[DFT-HSE06] tetragonal RbAlSiO4 (I-4), in the unit cell of KAlSiO4: theoretical band gap = 6.5 eV
[DFT-HSE06] Na2Pb2S3 (C2/m), +0.75% uniaxial strain along [001]: theoretical smallest direct gap = 2.098 eV
[DFT-PBEsol] beta-Y2Si2O7, biaxial ε_∥ = +1%, (001) plane: volume = 13 Å³/atom [measured: unstrained Y2Si2O7 (C2/m): volume = 12.92 Å³/atom (280 K, diffraction)]
[DFT-HSE06] CuAgCdGeS2Te2 (C2): volume = 26 Å³/atom
[DFT-PBEsol] tetragonal Ba2GeO4 (I4/mmm) (remark: without LO-TO splitting): highest zone-center phonon = 520 cm-1
[MACE-MPA-0 (machine-learned potential)] tetragonal intermetallic WNi2Ag (P4/mmm): shear modulus (Hill average) = 63.17 GPa, Young's modulus (Hill average) = 166.8 GPa, elastic constant C11 = 270.4 GPa, elastic constant C12 = 94.14 GPa, elastic constant C13 = 114.0 GPa, elastic constant C33 = 211.8 GPa
[DFT-PBEsol] hexagonal ordered Na0.5Li0.5O (P-6m2): volume = 11 Å³/atom
[DFT-PBEsol] chalcopyrite CuAlS2 (I-42d), +1% uniaxial strain along [001]: energy relative to the unstrained cell = 0.357 meV/atom, uniaxial stress, positive in tension = 0.641 GPa
[DFT-HSE06] orthorhombic intermetallic Sc2NiZn (Cmmm): volume = 17 Å³/atom
[DFT-HSE06] SrAu5Zn (I-4m2) (remark: doubtful): density of states within about 0.2 eV of the Fermi level = 0.348 states/eV per atom
[DFT (LDA)] Li2BaCaP2 (P-3m1) (remark: doubtful): mean electronic relative permittivity = 9.395, long-wavelength refractive index (mean over directions) = 3.065
[DFT-r2SCAN] rhombohedral Pb3CdSTe3 (R3m): lattice constant a = 4.443 Å, lattice constant c = 43.39 Å, density = 7.715 g/cm³, mean distance to the nearest neighbour = 3.087 Å
[PET-MAD-S 1.6 (machine-learned potential)] HfNb3PtIn (P1): bulk modulus = 151 GPa
[DFT (LDA)] rhombohedral RbAgF2 (rubidium silver fluoride) (R-3m): electron effective mass = 0.89 m_e
[HSE12+SOC] monoclinic intermetallic Ti2TaCu3 (P2/m): density of states within about 0.2 eV of the Fermi level = 0.500 states/eV per atom
[PET-OMat-S (machine-learned potential)] hexagonal intermetallic Ti2Sn (P-62m): formation energy = -0.2 eV/atom
[DFT-r2SCAN] monoclinic Zn2CdGe3As6 (C2) (remark: without LO-TO splitting): highest zone-center phonon = 279 cm-1
[DFT-PBEsol] tetragonal intermetallic Sc5TiW2Zn4 (I4mm) (remark: doubtful: the cell and its end members may not have kept one structure): energy of mixing from Ti3WZn2 and Sc3WZn2 in the P4/mmm structure = -16.30 meV/atom
[DFT-r2SCAN] orthorhombic intermetallic Pt4CuAgGa2 (Cmmm) (remark: doubtful: the cell and its end members may not have kept one structure): energy of mixing from Pt2CuGa and Pt2AgGa in the I4/mmm structure = 11.06 meV/atom
[DFT-PBEsol] tetragonal Ba2As (barium arsenide) (I4/mmm), biaxial ε_∥ = +1.5%, (100) plane: lattice constant c = 18.07 Å, density = 5.303 g/cm³, mean distance to the nearest neighbour = 3.357 Å, shortest distance from Ba to its first shell of neighbours = 3.324 Å, longest distance from Ba to its first shell of neighbours = 3.609 Å, strain normal to the (100) plane = -0.693 % [measured: unstrained Ba2As (I4/mmm): a = 5.13, c = 17.36 Å (diffraction)]
[r2SCAN+D4] monoclinic SrBiS2Cl (C2/m): mean electronic relative permittivity = 5.034, long-wavelength refractive index (mean over directions) = 2.244
[DFT-HSE06] InSn3 (I4/mmm): lowest optical phonon at the zone centre (negative if imaginary) = 43.55 cm⁻¹
[DFT-PBEsol] tetragonal CsKS (cesium potassium sulfide) (P42/mmc): bulk modulus = 18 GPa
[BEEF-vdW] tetragonal intermetallic LaGa6Zn (P4/mmm): volume = 20 Å³/atom
[DFT-r2SCAN] cubic NbO (niobium oxide) (Pm-3m), uniaxially strained by +1% along [111] (remark: without LO-TO splitting): highest zone-center phonon = 489 cm-1
[PET-OMat-S (machine-learned potential)] tetragonal intermetallic Ta8Hg (I4/mmm): elastic constant C44 = 81.79 GPa, Poisson's ratio (Hill average) = 0.363
[DFT-PBEsol] trigonal ordered AlP0.5Sb0.5 (P3m1): lowest optical phonon at the zone centre (negative if imaginary) = 64.43 cm⁻¹
[DFT (LDA)] tetragonal PbZn3S4 (lead zinc sulfide) (I-42m) (remark: doubtful: it includes the strain energy of another functional's geometry): formation energy = -0.7 eV/atom
[DFT-PBEsol] cubic Ba2MgCrO6 (barium magnesium chromium oxide) (Fm-3m) (remark: without LO-TO splitting): highest zone-center phonon = 720 cm-1
[DFT (LDA)] epsilon-TiO, biaxially strained by -2.4% in the (10-10) plane, cell otherwise fixed: theoretical band gap = 0.0 eV
[DFT-PBEsol] monoclinic K2CdThTe4 (potassium cadmium thorium telluride) (P2/m): volume = 35 Å³/atom
[DFT-HSE06] tetragonal intermetallic Hf2FeCoAl8 (I4/mmm): density of states within about 0.4 eV of the Fermi level = 0.292 states/eV per atom, spin polarisation near the Fermi level = 6.16 %, largest spin moment on one atom = 1.700 μB